| crystal | symmetry | system | expt. | method | remark | result |
|---|---|---|---|---|---|---|
| InAl3N4 | P3m1 | at 4 GPa | - | GGA-PBE | - | mean electronic relative permittivity 5.241 |
| InGaAlN3 | P3m1 | - | - | DFT-LDA | doubtful | mean electronic relative permittivity 6.510 |
| α-quartz germanium dioxide | - | - | refractive index 1.735 (quartz), size of the birefringence 0.04 (hexagonal); GeO2 (P42/mnm): electronic permittivity 4.4 (along c) | r2SCAN+D3(BJ)-ATM | - | mean electronic relative permittivity 3.036; long-wavelength refractive index (mean over directions) 1.742; birefringence (extraordinary less ordinary index) 0.032 |
| SrMg2N2 | P-3m1, #164 | biaxial ε∥ = -1.2%, (0001) plane | - | GGA-PBEsol | - | mean electronic relative permittivity 6.205; long-wavelength refractive index (mean over directions) 2.491 |
| LaSc2S4I | P4/mmm | - | - | GGA-PBEsol | doubtful | mean electronic relative permittivity 6.345; long-wavelength refractive index (mean over directions) 2.519 |
| PbFCl-type zirconium oxysulfide | - | biaxial ε∥ = -0.75%, (001) plane | - | GGA-PBE | doubtful | mean electronic relative permittivity 10.29; long-wavelength refractive index (mean over directions) 3.208 |
| 3C-silicon carbide | F-43m, #216 | external pressure of 6 GPa | SiC (3C, F-43m) at ambient pressure: electronic permittivity 6.52 (index squared extrapolated to zero photon energy, refractive index extrapolation); SiC (zincblende, F-43m) at ambient pressure: refractive index 2.6; SiC (α (4H or 6H)) at ambient pressure: size of the birefringence 0.043 (single crystal, at 589 nm) | PBEsol+D3(BJ) | - | mean electronic relative permittivity 6.937; long-wavelength refractive index (mean over directions) 2.634; birefringence (extraordinary less ordinary index) 0.000 |
| K2NaAlF6 (dipotassium sodium hexafluoroaluminate) | Fm-3m, #225 | - | refractive index 1.376 (at 589 nm) | PBE+D3(BJ) | - | mean electronic relative permittivity 1.967; long-wavelength refractive index (mean over directions) 1.403; birefringence (extraordinary less ordinary index) 0.000 |
| CsBa2AsCl2 | P-6m2, #187 | +1.5% axial strain in the [11-20] direction | - | GGA-PBE | doubtful | mean electronic relative permittivity 4.704 |
| SiGe | P-6m2, #187 | biaxial ε∥ = +0.8%, (0001) plane | - | r²SCAN | doubtful | mean electronic relative permittivity 12.93 |
| ZrSi2N4 | R3m, #160 | - | - | r²SCAN | - | mean electronic relative permittivity 7.082; long-wavelength refractive index (mean over directions) 2.661; birefringence (extraordinary less ordinary index) 0.243 |
| CdZnSSe | P3m1 | on the lattice of MgZnSSe | - | DFT-LDA | doubtful | mean electronic relative permittivity 7.096; long-wavelength refractive index (mean over directions) 2.664 |
| K5AgS3 | P-62m | - | - | GGA-PBEsol | doubtful | mean electronic relative permittivity 4.007; long-wavelength refractive index (mean over directions) 2.002 |
| HfZrS4 | P-3m1, #164 | +4.5% biaxial strain in (0001), no Poisson relaxation | - | PBE+D3(BJ) | doubtful | mean electronic relative permittivity 8.365; long-wavelength refractive index (mean over directions) 2.892 |
| Al2CO | P-6m2 | at 3 GPa | Al2CO (hexagonal, P63mc) at ambient pressure: refractive index 2.11 (at 589 nm, in the basal plane) | DFT-LDA | - | mean electronic relative permittivity 5.232; long-wavelength refractive index (mean over directions) 2.287; lowest optical phonon at the zone centre (negative if imaginary) 315.9 cm⁻¹ |
| cubic strontium titanate | Pm-3m, #221 | biaxial ε∥ = -2.4%, (110) plane | unstrained SrTiO3 (Pm-3m): electronic permittivity 6.1 (refractive index squared) | GGA-PBEsol | - | mean electronic relative permittivity 6.347 |
| wurtzite aluminum arsenide | - | +3% biaxial strain in (0001), no Poisson relaxation | unstrained AlAs (F-43m): electronic permittivity 8.16 (300 K) | DFT-LDA | doubtful | mean electronic relative permittivity 9.831 |
| sphalerite (zinc sulfide) | - | - | electronic permittivity 5.14 (zincblende), refractive index 2.34 (at 671 nm); ZnS (wurtzite, P63mc): size of the birefringence 0.02 | GGA-PBEsol | - | mean electronic relative permittivity 6.085; long-wavelength refractive index (mean over directions) 2.467; birefringence (extraordinary less ordinary index) 0.000 |
| rutile-type zirconia | P42/mnm, #136 | -2.25% biaxial strain in (001), no Poisson relaxation | unstrained ZrO2 (baddeleyite, P21/c): size of the birefringence 0.07 (greatest minus least index); unstrained ZrO2 (phase not stated): electronic permittivity 4.8 (from refractive index squared), refractive index 2.13 | GGA-PBEsol | - | mean electronic relative permittivity 5.164; long-wavelength refractive index (mean over directions) 2.272; birefringence (extraordinary less ordinary index) 0.130 |
| MgZn3O4 | Pmm2, #25 | biaxial ε∥ = +0.75%, (001) plane | - | GGA-PBE | doubtful | mean electronic relative permittivity 4.473; long-wavelength refractive index (mean over directions) 2.115 |
| ScAl3N4 | P3m1, #156 | external pressure of 4 GPa | - | DFT-LDA | - | mean electronic relative permittivity 5.287; long-wavelength refractive index (mean over directions) 2.299; birefringence (extraordinary less ordinary index) -0.009 |
| ThHf2O6 | C2/c, #15 | using the ThTi2O6 cell parameters | - | r²SCAN | - | mean electronic relative permittivity 4.460; long-wavelength refractive index (mean over directions) 2.112 |
| wurtzite zinc selenide | - | - | ZnSe (cubic, F-43m): electronic permittivity 5.9, refractive index 2.6 (single crystal, at 633 nm) | GGA-PBEsol | doubtful | mean electronic relative permittivity 7.288; long-wavelength refractive index (mean over directions) 2.700 |
| B2 cesium bromide | - | - | electronic permittivity 2.78, refractive index 1.6974 (cubic, single crystal, at 589 nm, 298 K) | GGA-PBEsol | - | mean electronic relative permittivity 3.197; long-wavelength refractive index (mean over directions) 1.788; birefringence (extraordinary less ordinary index) 0.000 |